First-principles data

According to PBEsol, monoclinic ordered In0.5Ga0.5P (space group Cm) has an atomic volume of 22.6 Å3/atom.
According to PET-MAD-S 1.6 (machine-learned potential), tetragonal Sn2Cd3Se4Te (space group I4mm) has a formation energy of -0.50 eV/atom.
According to PBE+U, orthorhombic BaPbTi2O6 (space group Pmm2) (lattice fixed to that of BaPbZr2O6) has a computed E_g (direct) of 2.346 eV.
According to PBEsol, trigonal ordered Si0.5Ge0.5 (space group P3m1) has a bulk elastic modulus of 81 GPa.
According to PBEsol, rhombohedral AlBN2 (space group R3m) (+1% [0001] uniaxial strain) (remark: without LO-TO splitting) has an ω_max(Γ) of 1002 cm-1.
According to PBEsol, orthorhombic ruthenium diselenide (space group Pnnm) (-2.4% strain along the [010] axis, no transverse cell relaxation) (remark: doubtful) has an average high-frequency dielectric constant of 18.93 and a static refractive index n(0) averaged over directions of 4.351.
At the PBEsol level, a freestanding sheet of Ga3TeSeS (+0.75% in-plane biaxial strain) shows an ionization potential of 5.62 eV.
At the PBE level, rhombohedral CoNi2Cu2 (space group R3m) ((0001) biaxial strain, ε = +0.5%) shows a net magnetization of 0.52 μB/atom.
According to PBEsol, ilmenite magnesium metastannate (external pressure of 5 GPa) has an enthalpy relative to the R32 phase of -12.95 meV/atom.
At the PBE level, rhombohedral Hf4C3N (space group R-3m) (remark: doubtful) shows a formation energy of -1.25 eV/atom.
At the WC level, orthorhombic La3TiAl2O9 (space group Cmmm) ((001) biaxial strain, ε = +1.6%) shows a net magnetization of 0.06 μB/atom.
According to PET-OMat-S (machine-learned potential), orthorhombic ordered Nb0.5Ta0.5Si2 (space group F222) has an atomic volume of 14.8 Å3/atom.
According to PBEsol, tetragonal TiWTe8 (space group P422) has an atomic volume of 28.0 Å3/atom.
According to PBEsol+D3, MgZn3O4 (space group P3m1) (+1.6% biaxial strain in the (0001) plane) has a computed E_g (direct) of 1.325 eV. Experimentally, Mg0.25Zn0.75O (alloy, wurtzite, P63mc) has a band gap of 3.8 eV (film, 300 K, optical absorption).
At the HSE06@PBE level, orthorhombic Zn3Se2S (space group Cmc2_1) shows a computed band gap of 2.67 eV.
According to revPBE, monoclinic MnFeB8 (space group P2/m) (-3% [001] uniaxial strain) has a density of states within about 0.2 eV of the Fermi energy of 0.163 states/eV per atom, a spin polarization near the Fermi level of -13.53 % and a largest on-site spin moment of 0.509 Bohr magnetons.
According to HSE06@PBE, hexagonal ordered W0.25Mo0.75Te2 (space group P-6m2) (+3% [0001] uniaxial strain) has a computed band gap of 1.14 eV.
According to rev-vdW-DF2, 1T-chromium disulfide (-2.4% [1-100] uniaxial strain) has a mean transverse normal strain of 0.683 %.
According to LDA, a freestanding sheet of ordered Sn0.5Ge0.5Bi2Te4 (uniaxial strain of +2% in the sheet plane, transverse to the shortest primitive vector) (remark: doubtful) has an electron affinity (EA) of 5.22 eV.
According to PBEsol, tetragonal ordered Hf0.5Ti0.5CuGe (space group I4mm) ((110) biaxial strain, ε = +3.6%) has a strain perpendicular to the (110) plane of -1.224 %.
At the PBE level, half-Heusler TaFeSb (space group F-43m) (+3% uniaxial strain along [110]) shows a frequency of the lowest Γ-point optical mode (negative values denote imaginary frequencies) of 163.5 cm-1, an average high-frequency dielectric constant of 21.73 and a static refractive index n(0) averaged over directions of 4.661.
At the PBEsol level, orthorhombic Ga3AlN3Sb (space group Pmm2) shows a computed band gap of 0.00 eV.
According to PBE+D3(BJ), InSe (space group R3m) (-0.75% biaxial strain in the (0001) plane) has a strain perpendicular to the (0001) plane of 0.579 %.
At the PBE level, Mn2AuPd (space group Pmmm) shows a net magnetization of 0.00 μB/atom.